HSE06+D3 predicts that rhombohedral InSb3Se6 (R3m) has a theoretical electronic band gap of 0.4 eV. HSE06 gives RbScF4 (Pmmn) a theoretical electronic band gap of 8.6 eV. HSE06 predicts that α-quartz silicon dioxide has a theoretical electronic band gap of 7.9 eV. Experimentally, it has a band gap of 9.0 eV (quartz, approximate). HSE06 gives tetragonal Zr3TiO8 (I-42m) a theoretical electronic band gap of 5.1 eV. HSE06 predicts that Hf2InN (P63/mmc) has a theoretical electronic band gap of 0.0 eV. HSE06 gives argutite (germanium oxide) a theoretical electronic band gap of 3.8 eV. In experiments on GeO2 (P42/mnm), the band gap is 4.68 eV (rutile, 10 K, optical absorption). HSE06 gives CaBi4S7 (Cm) a theoretical electronic band gap of 1.7 eV. HSE06 predicts that Gd3SbO3 (C2/m) has a theoretical electronic band gap of 1.1 eV. r2SCANh gives Ga3AlO6 (R-3) a theoretical electronic band gap of 5.2 eV. Experiment gives Al0.5Ga1.5O3 (alloy, monoclinic beta, C2/m) a band gap of 5.15 eV (film, XPS energy loss onset). r2SCAN+rVV10 gives monoclinic TlGaSe3 (P2_1/c) a theoretical electronic band gap of 1.7 eV. r2SCAN+U gives orthorhombic CsTlNiF6 (Imma) a theoretical electronic band gap of 2.2 eV. HSE06 predicts that triclinic RbCO2N4 (P-1) has a theoretical electronic band gap of 3.0 eV. HSE06 gives rhombohedral Zn3BeS4 (R3m) a theoretical electronic band gap of 3.8 eV. DD-r2SCANH with spin-orbit coupling predicts that rhombohedral HgIn4P4S (R3m) has a theoretical electronic band gap of 1.2 eV. HSE06 gives rhombohedral Sr3Sc4O9 (R3) a theoretical electronic band gap of 5.1 eV. HSE06 predicts that tetragonal Ga4GeSb2Se (I-42m) has a theoretical electronic band gap of 0.7 eV. r2SCAN gives rhombohedral AgTi3Se6 (R-3) a theoretical electronic band gap of 0.0 eV. r2SCAN gives orthorhombic CaMg4Zn (Pmma) a theoretical electronic band gap of 0.0 eV. r2SCAN gives orthorhombic TiTaSi (Fddd) a theoretical electronic band gap of 0.0 eV. HSE06 predicts that monoclinic AgZnInTe3 (Cc) has a theoretical electronic band gap of 1.2 eV. HSE06 gives Ag2SO3 (P21/c) a theoretical electronic band gap of 3.5 eV. In the lab, Ag2SO3 (P21/c) shows an optical gap of 3.31 eV (powder, UV-vis diffuse reflectance). HSE06 predicts that monoclinic Ba2Cu2ThS5 (C2/m) has a theoretical electronic band gap of 1.7 eV. When it is measured, the band gap is 1.86 eV (single crystal, single-crystal optical measurement). r2SCANh gives zinc-blende gallium(III) phosphide a theoretical electronic band gap of 2.3 eV. When GaP (F-43m) is measured, the band gap is 2.26 eV (approximate). HSE06+D3 gives tetragonal AgIn3Sb2Te2 (P-4m2) a theoretical electronic band gap of 0.6 eV.